Calculated properties

Q: What does DFT (PBE) give for Na4Br3Cl (Pm-3m)?
A: The bulk modulus is 21 GPa.

Q: What does PBE+D3(BJ) give for a phosphorus-on-selenium substitution (P_Se) in 1T-TiSe2 (x_P = 12.5%)?
A: The cell parameter a is 3.463 angstrom, the lattice constant c is 5.753 angstrom, the avg. dopant–NN distance (3 neighbors) is 2.430 angstrom and the per-atom volume change ΔV/V0 is -2.876 %.

Q: What does PBE0@PBE give for a sheet of BiInI2Br4 (P1) (2 layers)?
A: The VBM depth below vacuum is 7.7 eV.

Q: What does DFT (PBE) give for CuAu-type NiPt?
A: The enthalpy of formation is -0.1 eV/atom.
In the lab, Pt0.5Ni0.5 (alloy, Fm-3m) shows a formation enthalpy of -9.264 kJ/mol (298 K, solid solution, from solid Pt and Ni).

Q: What does PET-MAD-S 1.6 (machine-learned potential) give for a (110) slab of AuSn4 (Ccce) (8.5 Å thick film)?
A: The surface energy σ is 0.4 J m⁻².

Task: estimate the DFT (r2SCAN) result for the neutral boron vacancy (V_B) in HfB2 (P-3m1) (B-rich environment, 54 atoms per supercell).
Answer: formation energy E_f 3.4 eV

Q: What does hybrid DFT (HSE06) give for rhombohedral Al4C3?
A: The calculated largest spacing between adjacent energy levels near the Fermi level is 2.161 eV and the calculated ε(lowest unoccupied) − ε(highest occupied) is 2.161 eV.
Measurements on it find a band gap of 2.3 eV (single crystal, optical absorption).

Task: estimate the revPBE+D3(BJ) result for a (110) slab of chalcopyrite MgSnAs2 (8.7 Å thick film).
Answer: VBM depth below vacuum 5.1 eV

Task: estimate the DFT (r2SCAN) result for LaRhSi3 (I4mm).
Answer: cell parameter a 4.272 angstrom and lattice constant c 9.863 angstrom
Measurements on it find a = 4.269, c = 9.829 Å (BaNiSn3 type, powder x-ray diffraction).

Task: estimate the DFT (PBEsol) result for Cl substituting for Te (next to 2 Bi and 1 Sb) in a sheet of BiSbTe3 (1 in 12) (remark: doubtful).
Answer: vacuum work function 4.3 eV

Q: What does DFT (PBEsol) give for a (100) slab of TiIrSi2 (P2_1/m) (9.2 Å thick film)?
A: The surface energy σ is 1.2 J m⁻².

Task: estimate the DFT (PBE) result for Ag8SO3 (F-43m).
Answer: electron band mass 0.42 m_e

Task: estimate the DFT (r2SCAN) result for the (100) surface of LaCuOSe (P4/nmm) (8.0 Å film).
Answer: average nearest-neighbour interatomic distance 2.336 angstrom, extent of the slab's atomic coordinates along the surface normal 6.197 angstrom and shortest interatomic distance 2.253 angstrom

Task: estimate the PET-OMAD-S (machine-learned potential) result for YNbSi4 (Amm2).
Answer: mean atomic volume 17 A^3/atom

Q: What does DFT (LDA) give for a (110)-oriented film of Fe (≈14 Å thick, Fe → Ni substitution at the outermost Fe sites)?
A: The DOS near EF (about ±0.2 eV) is 1.111 states/eV per atom, the spin polarisation in the vicinity of the Fermi level is 5.27 % and the largest atomic spin magnetic moment is 2.358 μ_B.

Q: What does DFT (PBE) give for the (010) surface of ZrSiC2 (Pmc21) (18.7 Å film)?
A: The average nearest-neighbour interatomic distance is 1.961 angstrom, the extent of the slab's atomic coordinates along the surface normal is 16.48 angstrom and the shortest interatomic distance is 1.869 angstrom.

Q: What does DFT (PBE) give for a phosphorus-on-tellurium substitution (P_Te) in InTe (I4/mcm) (+1% biaxial strain in the (001) plane, 1/16 doping) (remark: doubtful: it includes the strain energy of another functional's geometry)?
A: The energy of substitution is 1.0 eV.

Task: estimate the DFT (r2SCAN) result for the (010) surface of Ga3AlN4 (Cm) (8.0 Å film).
Answer: E_vac − E_CBM 3.7 eV

Task: estimate the PET-OMAD-S (machine-learned potential) result for PdAuCu2Sn2 (I4mm) (remark: without LO-TO splitting).
Answer: highest optical phonon frequency at Γ 196 cm⁻¹

Q: What does DFT (r2SCAN) give for a (11-20) slab of Ge2Si (P3m1) (H-terminated 7.9 Å slab)?
A: The VBM depth below vacuum is 4.7 eV.

Q: What does AM05 give for a (11-20) slab of ScCu2N2Cl (P-6m2) (4.8 Å thick film)?
A: The DOS near EF (about ±0.2 eV) is 0.769 states/eV per atom.

Q: What does WC give for a selenium-on-iodine substitution (Se_I) (site 1 of 3) in ordered AgBr0.25I0.75 (P3m1) (1-in-12 replacement) (remark: doubtful)?
A: The total magnetization of the cell is 0.480 μ_B and the largest atomic spin magnetic moment is 0.123 μ_B.

Task: estimate the DFT (PBEsol) result for a neutral gallium-on-phosphorus antisite defect (Ga_P) (site 1 of 2) in Ga6P2AsSb3 (P3m1) (36-atom supercell, referenced to the pure elements).
Answer: formation energy E_f 1.7 eV

Q: What does DFT (r2SCAN) give for a (11-20) slab of CSi3 (P3m1) (6.7 Å thick film)?
A: The average nearest-neighbour interatomic distance is 1.966 angstrom, the extent of the slab's atomic coordinates along the surface normal is 6.425 angstrom and the shortest interatomic distance is 1.813 angstrom.

Task: estimate the PBEsol+D3(BJ) result for a (11-20) slab of ordered ZnSe0.5Te0.5 (P3m1) (8.4 Å thick film).
Answer: VBM depth below vacuum 5.6 eV

Task: estimate the DFT (PBEsol) result for ordered In0.2Ga0.4Al0.4As (Cm).
Answer: cell parameter a 7.059 angstrom, b-axis length 4.077 angstrom and lattice constant c 16.82 angstrom

Q: What does SevenNet-l3i5 (machine-learned potential) give for Al5GaN6 (P31m)?
A: The lowest zone-center optical phonon frequency (negative if imaginary) is 200.6 cm⁻¹.

Task: estimate the DFT (PBEsol) result for a (110) film of MnCoPtNi (about 8 Å thick (on the ordered crystal's own axes), with Fe for the outermost Mn).
Answer: vacuum work function 5.2 eV

Task: estimate the DFT (PBEsol) result for a bromine-on-selenium substitution (Br_Se) in ordered Cd0.5Hg0.5Se0.5Te0.5 (R3m) (1-in-7 replacement).
Answer: calculated ε(lowest unoccupied) − ε(highest occupied) 0.000 eV

Task: estimate the PBE+D3(BJ) result for ordered In0.5Al0.5P (Cm).
Answer: calculated lowest direct band-gap energy E_dir 1.658 eV
Experimentally, In0.5Al0.5P (alloy, F-43m) has a smallest direct gap of 2.61 eV (film, 6e+17 carriers per cm³, p-type cladding layer in laser structure, photoreflectance).

Q: What does MACE-MPA-0 (machine-learned potential) give for InAlSbAs (Pmn21)?
A: The enthalpy of formation is -0.2 eV/atom.

Task: estimate the DFT (PBEsol) result for the (010) surface of GeSi2N4 (P21/m) (4.4 Å film).
Answer: average nearest-neighbour interatomic distance 1.709 angstrom, extent of the slab's atomic coordinates along the surface normal 3.685 angstrom and shortest interatomic distance 1.621 angstrom